[DFT-HSE06] Ba₃Ir(CN)₃ (P6₃/m): theoretical minimum direct energy gap = 1.71 eV
[r2SCAN+rVV10] triclinic K₂Mo₄O₁₃: volume = 14.4 A^3/atom; vs measured: volume = 14.75 Å³/atom (diffraction)
[DFT-r2SCAN] CsFeO₂ (I4̄2d): E_f = -1.79 eV per atom
[DFT (LDA)] RhNb3S6 (P6322): density = 5.80 g/cm^3, density of states at the Fermi energy = 0.31 per eV per atom
[DFT-r2SCAN] GdYbAl₆ (I4mm): largest atomic magnetic moment = 7.18 μB, magnetization = 0.00 T, magnitude of the spin polarisation of the Fermi-level density of states = 0.0 %, E(lowest non-FM order) − E(FM) = -21 meV per magnetic atom
[DFT-r2SCAN] BaAl₂O(BO₃)₂ (Cm): bulk modulus K = 64 GPa
[DFT-r2SCAN] scandium disilicide (ScSi₂) (Cmcm): bulk modulus K = 94 GPa
[DFT-PBE] K2HgTe2 (Ibam): volume = 40.2 A^3/atom
[HSE06 with spin-orbit coupling] NaAuS (Cmcm): theoretical electronic band gap = 2.85 eV
[DFT-r2SCAN] Th3Ti2SiO12 (C2/c): magnetic moment per atom = 0.00 Bohr magnetons per atom
[an optimally tuned hybrid (PBE-based, with a spin-orbit correction)] TlAuF₄ (P4/mbm): offset of the lowest direct gap above the band gap, calculated with the optimally tuned hybrid = 0.17 eV
[DFT-r2SCAN] MnCo₂P (I4̄): largest atomic magnetic moment = 3.43 μB, magnetization = 1.35 T, magnitude of the spin polarisation of the Fermi-level density of states = 26 %, E(lowest non-FM order) − E(FM) = 30 meV per magnetic atom
[DFT-HSE06] SrTi(BO₃)₂ (P3̄1c): theoretical electronic band gap = 4.78 eV
[r2SCAN+U+rVV10] NaMnVBr6 (C2): theoretical electronic band gap = 0.99 eV
[DFT-PBE] copper zinc silicon selenide (Cu₂ZnSiSe₄) (I4̄): E_f = -0.40 eV per atom
[r2SCAN+U] LiV₂O₄ (P2/m): E_f = -2.42 eV per atom
[DFT-r2SCAN] K₂CoH₇ (Pmmn), spin-restricted: E_f = -0.23 eV per atom
[DFT-r2SCAN] NaCoTiO₄ (P6̄): magnetic moment per atom = 0.00 Bohr magnetons per atom
[DFT-r2SCAN] Pt₂ZnAl (P4/mmm): shear modulus = 76 GPa, elastic modulus = 203 GPa
[DFT-PBE] EuNi₂P₂ (I4/mmm): magnetic moment per atom = 0.00 Bohr magnetons per atom
[DFT-HSE06] anti-La2O3-type trimagnesium dinitride: volume = 11.4 A^3/atom
[DD-r2SCANH with spin-orbit coupling] CsKPt₃Se₄ (Fmm2): theoretical electronic band gap = 2.12 eV
[DFT-r2SCAN] Rb₂SrPtO₄ (P2/c): E_f = -1.55 eV per atom
[DFT-r2SCAN] PbHgO3 (R-3c): magnetic moment per atom = 0.00 Bohr magnetons per atom